Calculated properties

When Pb15Zr16MoO48 (space group P1) (pH: 7) is calculated with a Pourbaix diagram (r2SCAN, with tabulated energies of ions and oxides), the Gibbs free energy relative to the stable Pourbaix phases at 1.23 V and pH 7 is 0.19 eV per atom, the atomic fraction lost to dissolution or gas evolution at pH 7 and 1.23 V (excluding O and H) is 0.00 % and the volume of O-bearing solid corrosion products normalized to the volume of material consumed (pH 7, 1.23 V) is 1.1. When YMoO3 (space group Pnma) (pH: 7) is calculated with a Pourbaix diagram (r2SCAN, with tabulated energies of ions and oxides), the Gibbs free energy relative to the stable Pourbaix phases at 1.23 V and pH 7 is 0.83 eV per atom, the atomic fraction lost to dissolution or gas evolution at pH 7 and 1.23 V (excluding O and H) is 100 % and the volume of O-bearing solid corrosion products normalized to the volume of material consumed (pH 7, 1.23 V) is 0.0. We ran a Pourbaix diagram (r2SCAN, with tabulated energies of ions and oxides) on Ruddlesden–Popper Sr3Ti2O7 (space group I4/mmm) (pH: 7) and found that its Gibbs free energy relative to the stable Pourbaix phases at 1.23 V and pH 7 is 0.25 eV per atom, its atomic fraction lost to dissolution or gas evolution at pH 7 and 1.23 V (excluding O and H) is 60 % and its volume of O-bearing solid corrosion products normalized to the volume of material consumed (pH 7, 1.23 V) is 0.4. We ran a Pourbaix diagram (r2SCAN, with tabulated energies of ions and oxides) on ordered Ba0.5Sr0.5O (space group R-3m) (pH: 7) and found that its Gibbs free energy relative to the stable Pourbaix phases at 1.23 V and pH 7 is 1.12 eV per atom, its atomic fraction lost to dissolution or gas evolution at pH 7 and 1.23 V (excluding O and H) is 100 % and its volume of O-bearing solid corrosion products normalized to the volume of material consumed (pH 7, 1.23 V) is 0.0. When inverse trirutile Cr2WO6 (space group P42/mnm) (pH: 7) is calculated with a Pourbaix diagram (r2SCAN+U, with tabulated energies of ions and oxides), the Gibbs free energy relative to the stable Pourbaix phases at 1.23 V and pH 7 is 0.20 eV per atom, the atomic fraction lost to dissolution or gas evolution at pH 7 and 1.23 V (excluding O and H) is 100 % and the volume of O-bearing solid corrosion products normalized to the volume of material consumed (pH 7, 1.23 V) is 0.0. When Fe5Co (space group Cmmm) (pH: 7) is calculated with a Pourbaix diagram (r2SCAN, with tabulated energies of ions and oxides), the Gibbs free energy relative to the stable Pourbaix phases at 1.23 V and pH 7 is 3.58 eV per atom, the atomic fraction lost to dissolution or gas evolution at pH 7 and 1.23 V (excluding O and H) is 0.00 % and the volume of O-bearing solid corrosion products normalized to the volume of material consumed (pH 7, 1.23 V) is 2.2. We ran a Pourbaix diagram (r2SCAN, with tabulated energies of ions and oxides) on Sn3GeO5 (space group P21) (pH: 7) and found that its Gibbs free energy relative to the stable Pourbaix phases at 1.23 V and pH 7 is 0.97 eV per atom, its atomic fraction lost to dissolution or gas evolution at pH 7 and 1.23 V (excluding O and H) is 25 % and its volume of O-bearing solid corrosion products normalized to the volume of material consumed (pH 7, 1.23 V) is 0.7. When Hf6PtAl2 (space group P-62m) (pH: 7) is calculated with a Pourbaix diagram (r2SCAN, with tabulated energies of ions and oxides), the Gibbs free energy relative to the stable Pourbaix phases at 1.23 V and pH 7 is 8.94 eV per atom, the atomic fraction lost to dissolution or gas evolution at pH 7 and 1.23 V (excluding O and H) is 0.00 % and the volume of O-bearing solid corrosion products normalized to the volume of material consumed (pH 7, 1.23 V) is 1.8. When Ca23PdHf4O32 (space group Cmmm) (pH: 7) is calculated with a Pourbaix diagram (r2SCAN, with tabulated energies of ions and oxides), the Gibbs free energy relative to the stable Pourbaix phases at 1.23 V and pH 7 is 0.56 eV per atom, the atomic fraction lost to dissolution or gas evolution at pH 7 and 1.23 V (excluding O and H) is 82 % and the volume of O-bearing solid corrosion products normalized to the volume of material consumed (pH 7, 1.23 V) is 0.2. When AgV2O6 (space group P-1) (pH: 7) is calculated with a Pourbaix diagram (r2SCAN+U, with tabulated energies of ions and oxides), the Gibbs free energy relative to the stable Pourbaix phases at 1.23 V and pH 7 is 0.07 eV per atom, the atomic fraction lost to dissolution or gas evolution at pH 7 and 1.23 V (excluding O and H) is 100 % and the volume of O-bearing solid corrosion products normalized to the volume of material consumed (pH 7, 1.23 V) is 0.0. We ran a Pourbaix diagram (r2SCAN, with tabulated energies of ions and oxides) on Pr24Mg7Bi (space group P4/mmm) (pH: 7) and found that its Gibbs free energy relative to the stable Pourbaix phases at 1.23 V and pH 7 is 8.84 eV per atom, its atomic fraction lost to dissolution or gas evolution at pH 7 and 1.23 V (excluding O and H) is 100 % and its volume of O-bearing solid corrosion products normalized to the volume of material consumed (pH 7, 1.23 V) is 0.0. We ran a Pourbaix diagram (r2SCAN, with tabulated energies of ions and oxides) on FeSc7W12O48 (space group P1) (pH: 7) and found that its Gibbs free energy relative to the stable Pourbaix phases at 1.23 V and pH 7 is 0.04 eV per atom, its atomic fraction lost to dissolution or gas evolution at pH 7 and 1.23 V (excluding O and H) is 54 % and its volume of O-bearing solid corrosion products normalized to the volume of material consumed (pH 7, 1.23 V) is 0.2. When HfZr2O (space group C2/c) (pH: 7) is calculated with a Pourbaix diagram (r2SCAN, with tabulated energies of ions and oxides), the Gibbs free energy relative to the stable Pourbaix phases at 1.23 V and pH 7 is 6.75 eV per atom, the atomic fraction lost to dissolution or gas evolution at pH 7 and 1.23 V (excluding O and H) is 0.00 % and the volume of O-bearing solid corrosion products normalized to the volume of material consumed (pH 7, 1.23 V) is 1.5. When Al2AsP (space group P-4m2) (pH: 7) is calculated with a Pourbaix diagram (r2SCAN, with tabulated energies of ions and oxides), the Gibbs free energy relative to the stable Pourbaix phases at 1.23 V and pH 7 is 6.96 eV per atom, the atomic fraction lost to dissolution or gas evolution at pH 7 and 1.23 V (excluding O and H) is 25 % and the volume of O-bearing solid corrosion products normalized to the volume of material consumed (pH 7, 1.23 V) is 1.4. When LuBiO4 (space group P2/c) (pH: 7) is calculated with a Pourbaix diagram (r2SCAN, with tabulated energies of ions and oxides), the Gibbs free energy relative to the stable Pourbaix phases at 1.23 V and pH 7 is 0.07 eV per atom, the atomic fraction lost to dissolution or gas evolution at pH 7 and 1.23 V (excluding O and H) is 50 % and the volume of O-bearing solid corrosion products normalized to the volume of material consumed (pH 7, 1.23 V) is 0.6. When alpha-TiAu (pH: 7) is calculated with a Pourbaix diagram (r2SCAN, with tabulated energies of ions and oxides), the Gibbs free energy relative to the stable Pourbaix phases at 1.23 V and pH 7 is 4.14 eV per atom, the atomic fraction lost to dissolution or gas evolution at pH 7 and 1.23 V (excluding O and H) is 0.00 % and the volume of O-bearing solid corrosion products normalized to the volume of material consumed (pH 7, 1.23 V) is 0.9.